Simulation summary

| Crystal | Space group | Case | Theory | Remark | Result | experiment |
|---|---|---|---|---|---|---|
| thulium hafnium oxide Tm2Hf2O7 | Ama2 | (110) surface plane, against: InP | band alignment (HSE06, as a correction to r²SCAN) | 4f levels left out | HSE06 CBO vs. InP 2.11 eV; HSE06 hole injection barrier from InP 1.88 eV; limiting energy barrier from InP at the lowest-energy facet with the HSE06 hybrid functional 1.88 eV | - |
| mercury indium tin phosphide HgIn2SnP4 | P-42m | - | PBEsol | - | atomic volume 25.2 Å^3/atom | - |
| Ti6SiS14 | R-3 | - | HSE06+D3 | - | enthalpy of formation -1.29 eV atom⁻¹ | - |
| zinc phosphide ZnP2 | P41212 | - | HSE06 | - | theoretical smallest valence-to-conduction band separation at the same k-point 2.26 eV | smallest direct gap = 2.46 eV (optical spectra) |